RbAlBr6 (P1, no. 1) by r²SCAN+rVV10 -> E_form -1.2 eV/atom
Al2GeTe (I-42d, no. 122) by DFT-r2SCAN -> cell volume per atom 27 Å^3/atom
calcite-type GaBO3 by r²SCAN, quasi-harmonic to first order -> average linear CTE at room temperature (r2SCAN) 6.0 ×10⁻⁶ K⁻¹, linear thermal expansivity α averaged from 300 K to 1000 K using the r2SCAN meta-GGA 7.6 ×10⁻⁶ K⁻¹, r2SCAN-calculated mean Grüneisen constant at room temperature 1.25, α_V B_T (300 K, r²SCAN) 3.64 MPa/K
hexagonal Al4SiC4 by r²SCAN+rVV10 -> bulk modulus 181 GPa [experiment: bulk modulus = 182 GPa (powder, 295 K, energy-dispersive synchrotron X-ray diffraction to 6 GPa)]
Cs2Te2 (P63/mmc) by DFT-r2SCAN -> ρ 4.06 g cm⁻³, E_compound − E_competing phases 17 meV/atom, cohesive energy per atom 2.54 eV/atom
Pd2S3 (Pmmn, no. 59) by rev-vdW-DF2 -> cell volume per atom 21 Å^3/atom
Mn4N3 (I4/mmm, no. 139) by DFT-r2SCAN -> energy of the lowest non-altermagnetic order relative to the lowest altermagnetic order -100.6 meV per magnetic atom
D022-MgAl3 by DFT-PBEsol -> bulk modulus 69 GPa
ThNi2 (Cmmm, no. 65) by DFT-r2SCAN -> E_form -0.4 eV/atom
Ho4BS3 (Cmmm, no. 65) by DFT-r2SCAN -> relative surplus of electronic states immediately below the Fermi energy over those immediately above -1.2 %, lesser of the two DOS values on either side of the Fermi level 0.27 per eV per atom
MnAu3 (P63/mmc, no. 194) by DFT-r2SCAN -> G-modulus 27 GPa, E 76 GPa
FeAlSi (I4mm, no. 107) by DFT-r2SCAN -> bulk modulus 164 GPa
Bi2SiO5 (Cmc21) by r²SCAN+rVV10 -> E_form -2.0 eV/atom
SrIn2P2 (P63/mmc, no. 194) by r²SCAN+rVV10 -> G-modulus 38 GPa, E 94.5 GPa
Tc3Ru (P63/mmc, no. 194) by DFT-r2SCAN -> cell volume per atom 14 Å^3/atom
ScGaO3 (P63cm, no. 185) by PBE0 -> E_form -2.9 eV/atom
KSbS2 (C2/c, no. 15) by DFT-r2SCAN -> cell volume per atom 30 Å^3/atom
SiAs4Se8 (F-43m, no. 216) by diffusion Monte Carlo on cohesion (with LDA's fixed nodes) -> DMC atomization energy per atom 2.91 eV/atom
Sc2Au2Sn (P4/mbm, no. 127), (2 1 1) face by DFT-r2SCAN -> workfunction 4.0 eV
RbGa3 (I-4m2, no. 119) by DFT-r2SCAN -> ρ 4.94 g cm⁻³, E_compound − E_competing phases -50 meV/atom, cohesive energy per atom 2.54 eV/atom
BaNiO2 (Cmcm, no. 63) by AMSET (on r²SCAN+U's bands) -> μ_e in the photovoltaic cell 2.8 cm²/(V s), hole mobility (μ_h) of the cell's absorber 2.0 cm²/(V s)
Sr2(CN2)F2 (P-3m1, no. 164) by DFT-r2SCAN -> G-modulus 14 GPa, E 39 GPa
Pb4SeS3 (R-3m, no. 166) by DFT-HSE06 -> calculated band gap 0.8 eV
Sr2Ca2Sb2O (I4/mmm, no. 139), (0 0 1) face by r²SCAN+rVV10 -> surface energy 0.5 J/m^2
RhSnTe (P21/c, no. 14) by DFT-r2SCAN -> bulk modulus 102 GPa
CaAg4Ga2 (P42/mnm) by DFT-r2SCAN -> bulk modulus 79 GPa
Ni2GeO4 (Fd-3m, no. 227), (1 0 0) face by r²SCAN+U -> surface energy 1.7 J/m^2
Nb3SeS3 (P21/m, no. 11) by DFT-r2SCAN -> E_form -1.2 eV/atom
KInSe2 (I-42d, no. 122) by DFT-HSE06 -> cell volume per atom 34 Å^3/atom [experiment: KInSe2 (C2/c): volume = 31.17 Å³/atom (diffraction)]
NaGaZrO4 (Pmc21, no. 26) by DFT-r2SCAN -> calculated band gap 3.5 eV
SrBi2O6 (P-31m, no. 162), (10-11) face by r²SCAN+rVV10 -> surface energy 0.9 J/m^2
MnCu3 (Pm-3m, no. 221), (1 1 1) face by DFT-r2SCAN -> surface energy 1.4 J/m^2